Calculations on NiZrGe4 [No. 123] ((001) in-plane biaxial strain of -2%) with DFT (PBEsol) yield a density of states within about 0.2 eV of the Fermi level of 0.396 states/eV per atom, an energy relative to the unstrained cell of 6.760 meV/atom and a mean in-plane stress, positive in tension of -3.228 GPa.

Calculations on KBe2F5 [C2] (+1% uniaxial strain along [001]) with mBJ yield a calculated smallest direct gap of 12.41 eV.

Calculations on 6R-TaS2 [No. 160] (-2.4% [1-100] uniaxial strain) with r2SCAN+D3(BJ) yield a mean transverse strain of 0.509 %.

Calculations on Sc2Cr2CSi2 [C2/m] (at 12 GPa) with r2SCAN meta-GGA yield a calculated band gap of 0.0 eV.

With DFT (PBEsol), we obtain for BiIn2S [No. 166] (remark: doubtful) a mean Fermi velocity of 7.445 10⁵ m/s.

Calculations on Ga2AgS3Br [No. 8] (in the AgGa2S3I lattice) with DFT (PBEsol) yield a shear modulus (Hill average) of 16.31 GPa, a Young's modulus (Hill average) of 41.80 GPa, a Poisson's ratio (Hill average) of 0.281, a longitudinal speed of sound in a polycrystal of 3.585 km/s and a transverse speed of sound in a polycrystal of 1.978 km/s.

Calculations on Mg3Pb5S8 [R3m] with r2SCAN meta-GGA yield a formation energy of -0.9 eV per atom.

With rev-vdW-DF2, we obtain for In2Zn2O5 [P-3m1] a formation energy of -1.5 eV per atom.

Calculations on AlNi2Ti3 [No. 123] with LDA (VWN) yield a density of states within about 0.2 eV of the Fermi level of 1.108 states/eV per atom.

Calculations on Rh3V [No. 221] ((001) in-plane biaxial strain of +1.6%) with DFT (PBEsol) (remark: doubtful: the average over energy may be far from the value at the Fermi level itself, and can even change the other way) yield a density of states within about 0.2 eV of the Fermi level of 0.616 states/eV per atom.

Calculations on InSbSSe2 [P3m1] with r2SCAN+rVV10 yield a median energy of the optical transitions of 3.417 eV.

Calculations on Co2CsSe2 [No. 139] with DFT (PBEsol) yield a magnetic moment of 0.3 μB per atom.

Calculations on VPt2Te6 [P-3m1] with TM yield a magnetic moment of 0.2 μB per atom.

Calculations on In2AgAu2Ni [No. 160] with r2SCAN+rVV10 (remark: doubtful: it includes the strain energy of another functional's geometry) yield a formation energy of 0.0 eV per atom.

With LAK, we obtain for SnCuSb2 [No. 122] (at 4.5 GPa) a density of states within about 0.2 eV of the Fermi level of 0.471 states/eV per atom.

Calculations on GeSi5C6 [P-4m2] with GFN1-xTB (tight binding) yield a calculated band gap of 2.0 eV.

With vdW-DF-cx, we obtain for TaNbS4 [Pm] a calculated band gap of 0.0 eV.

With HSE06 hybrid DFT, we obtain for In6GaSb7 [R3] a calculated smallest direct gap of 0.335 eV.

With DFT-LDA, we obtain for ordered W0.25Mo0.75 [No. 11] (remark: doubtful: it includes the strain energy of another functional's geometry) a formation energy of 0.4 eV per atom.

Calculations on Ca5P8 [No. 12] ((001) in-plane biaxial strain of +1%) with r2SCAN meta-GGA yield a volume of 23 Å³ per atom.

Calculations on SnFeMn2 [No. 123] (in the Mn2FeGe lattice) with r2SCAN meta-GGA (remark: doubtful: it relaxed to a cell whose proportions differ from the given one's by over 8%) yield a magnetic moment of 2.0 μB per atom. As measured, unstrained SnFeMn2 (alloy, P63/mmc) has a saturation moment per atom of 1.045 μB (5 K, neutron powder diffraction).

With r2SCAN meta-GGA, we obtain for CaLaMg4Cu4 [P-1] a density of states within about 0.2 eV of the Fermi level of 0.493 states/eV per atom.

With DFT (PBEsol), we obtain for ZnSiCl6 [No. 148] a calculated band gap of 2.4 eV.

With PBEsol+DMFT, we obtain for GdCuO3 [R-3c] a largest lasting moment of a d shell in the paramagnet of 0.119 μB, a largest instantaneous moment of a d shell of 0.947 μB and a mass enhancement of the quasiparticles of 1.332.